compound, space group, case, functional, remark, result, observed
Co2VO6, P-31m, "double counting: following, bands: pbesol, kelvin: 600", "PBEsol+DMFT at 600 K, paramagnetic", -, "DMFT spectral gap in the paramagnetic state 0.0 eV; DMFT long-time local moment along one axis in the paramagnetic state, maximum over sites 0.36 μB; largest equal-time local moment along one axis in DMFT 1.39 μB", -
Fe2TiO5, C2/m, -, r²SCAN+U, -, D_calc 3.96 g/cc, "Fe2TiO5 (pseudobrookite, Cmcm): density 4.39 g/cm³ (calculated from unit cell, X-ray)"
Ag2Fe2ZrO5, P63/mmc, -, r²SCAN+U, the magnetic order is undecided, magnetization M 0.0 μB/atom, -
CdIn2S4, Fd-3m, -, DD-r²SCANH with spin-orbit coupling, -, computed E_gap 2.7 eV, "band gap 2.3 eV (thiospinel, powder, UV-vis/NIR diffuse reflectance)"
MoCr3H4, P63/mmc, -, PBEsol, -, compression modulus 268 GPa, -
FeSi3, P-1, -, r²SCAN, the magnetic order is undecided, magnetization M 0.1 μB/atom, -
SbAs, Pnma, -, r²SCAN+rVV10, -, cell volume per atom 27 Å3/atom, SbAs (R-3m): volume 25.35 Å³/atom (diffraction)
LaNiO2, C2/m, -, r²SCAN+U, -, energy above the lowest-energy combination of other phases 266 meV atom⁻¹, -
Cr2SnTe5, Cmcm, -, r²SCAN+rVV10, -, formation enthalpy -0.3 eV/atom, -
K3Ta2TcO8F, P4/mmm, -, r²SCAN, -, formation enthalpy -2.6 eV/atom, -
Y2PtSe5, P21/m, -, r²SCAN+rVV10, -, formation enthalpy -1.4 eV/atom, -
BaCo4N2, I-4m2, -, r²SCAN, -, cell volume per atom 18 Å3/atom, -